DFT results

PET-MAD-S 1.6 (machine-learned potential) predicts that Ti3HfCN3 [R3m] has a C44 of 184.1 GPa. PET-OMat-S (machine-learned potential) predicts that In7P4As3 [R3m] has a C44 of 25.26 GPa, a ν (Hill average) of 0.270, an empirically estimated Vickers hardness of 4.357 GPa, a polycrystalline longitudinal elastic wave velocity vl of 4.314 km s⁻¹, a speed of sound (shear waves, polycrystal) of 2.422 km s⁻¹ and a θD from elastic constants of 264.9 K. vdW-DF-cx gives SrCdSnH2 [P3m1] a C44 of 32.26 GPa. PET-OMAD-S (machine-learned potential) predicts that Sc3InAl2N6 [P3m1] has a C44 of 122.7 GPa. PET-OMat-S (machine-learned potential) gives Li2ZnVO4 [P-6m2] a C44 of 66.96 GPa. r2SCAN gives B2 ruthenium aluminide [Pm-3m] (lattice fixed to that of RuSi) a C44 of 169.9 GPa, a ν (Hill average) of 0.289, a polycrystalline longitudinal elastic wave velocity vl of 7.569 km s⁻¹, a speed of sound (shear waves, polycrystal) of 4.120 km s⁻¹ and a θD from elastic constants of 592.0 K. Experiment gives unstrained RuAl (Pm-3m) a Poisson's ratio of 0.28 (polycrystal, experimental column of Table 8). MEAM (force field) gives MnCo7 [P4/mmm] a C44 of 98.56 GPa. EAM (force field) gives AgCuAl [P3m1] a C44 of 32.79 GPa, a ν (Hill average) of 0.360, a polycrystalline longitudinal elastic wave velocity vl of 4.873 km s⁻¹, a speed of sound (shear waves, polycrystal) of 2.282 km s⁻¹ and a θD from elastic constants of 307.6 K.